| Compound | Space group | Case | Method | Remark | Highest-frequency Γ mode without LO–TO splitting [cm^-1] | lab value |
|---|---|---|---|---|---|---|
| trigonal InGaP<sub>2</sub> | #156 | biaxial ε<sub>∥</sub> = +2.4%, (0001) plane | GFN1-xTB (tight binding) | without LO-TO splitting | 329 | unstrained InGaP2 (alloy, F-43m): highest zone-centre phonon 372 cm⁻¹ (infrared transmission) |
| Au4NF | P-43m | at 5 GPa | DFT-PBEsol | without LO-TO splitting | 707 | - |
| rock-salt NbC | #225 | - | rSCAN | without LO-TO splitting | 517 | zone-centre TO phonon 17 THz, or 567 cm⁻¹ (zone-centre optical mode, TO and LO not distinguished) |
| anatase TiO<sub>2</sub> | - | - | DFT (LDA) | without LO-TO splitting | 637 | highest zone-centre phonon 639 cm⁻¹ (anatase, powder, Raman) |